First-principles data

CsAs3O8 [C2/c, No. 15] by HSE06 → computed bandgap 4.7 eV
ordered Mg0.5Zn0.5S [P-4m2, No. 115] by DD-r²SCANH with spin-orbit coupling → computed bandgap 4.7 eV
InAsSe [Pnma] by HSE06 → computed bandgap 1.2 eV
lead-tin yellow type I (Pb2SnO4) [P4_2/mbc, No. 135] by DD-r²SCANH with spin-orbit coupling → computed bandgap 3.8 eV
ordered In0.75Ga0.25Sb [I-42m, No. 121] by HSE06+D3 → computed bandgap 0.7 eV
Ga3O3N [R-3m, No. 166] by HSE06 → computed bandgap 3.5 eV
Ba2LuO4 [I4/mmm] by r2SCAN → computed bandgap 0.0 eV
Sc6Fe2Hg [Immm] by r2SCAN → computed bandgap 0.0 eV
Sb2OSe2 [C2/m, No. 12] by HSE06 → computed bandgap 1.4 eV
Rb6Si10O23 [Amm2, No. 38] by r²SCANh → computed bandgap 6.0 eV
BaBe3O4 [P-62c, No. 190] by HSE06 → computed bandgap 5.9 eV
BaMgTe2 [Pnma, No. 62] by DD-r²SCANH with spin-orbit coupling → computed bandgap 2.3 eV
ZnGaAsS [R3m, No. 160] by HSE06 → computed bandgap 0.9 eV
Bi6TiO8(PO4)2 [C2, No. 5] by HSE06 → computed bandgap 4.0 eV
half-Heusler LiMgAs by evGW0 → computed bandgap 2.6 eV
KPd4F12 [R-3] by HSE06 → computed bandgap 1.7 eV
CsCuZrS3 [Cmcm, No. 63] by HSE06 → computed bandgap 1.5 eV; vs experiment: band gap 1.42 eV (diffuse reflectance)
SrZn2O3 [Immm, No. 71] by an optimally tuned hybrid with spin-orbit coupling → computed bandgap 3.7 eV
PbCuAsO4 [P2/c, No. 13] by HSE06+D3 → computed bandgap 3.1 eV
Mg4Mo2O9 [C2/c, No. 15] by HSE06 → computed bandgap 1.8 eV
Li2In2Sn [P-3m1] by r²SCAN+rVV10 → computed bandgap 0.0 eV
In3AsS3 [Cm] by HSEsol → computed bandgap 1.2 eV
yttrium platinum antimonide (YPtSb) [F-43m, No. 216] by HSE06 → computed bandgap 0.8 eV; vs experiment: band gap 0.16 eV (high-temperature resistivity)
Au2GeTe2Se [Imm2, No. 44] by r²SCAN+rVV10 → computed bandgap 0.0 eV
HgTh2N2 [I4/mmm, No. 139] by r2SCAN → computed bandgap 0.0 eV
AsTeSe [P2_1/c, No. 14] by HSE06+D3 → computed bandgap 0.3 eV
AgZn2AlS4 [I-42m, No. 121] by HSE06 → computed bandgap 3.1 eV
molybdenum(III) oxide (Mo2O3) [R-3c, No. 167] by HSE06 → computed bandgap 0.4 eV
SrCa2CdO4 [Cmmm, No. 65] by HSE06 → computed bandgap 4.0 eV
La2PdSe3 [Pnma, No. 62] by HSE06 → computed bandgap 0.8 eV
PuVSi3 [P6_3/mmc, No. 194] by r2SCAN → computed bandgap 0.0 eV
K2MgTe2 [Ibam] by HSE06 with spin-orbit coupling → computed bandgap 3.2 eV